[DFT-r2SCAN] α-silicon nitride, under 1.5 GPa: calculated smallest direct gap = 5.311 eV [experiment: Si3N4 (P31c) at ambient pressure: optical gap 5.6 eV (powder, diffuse reflectance edge)]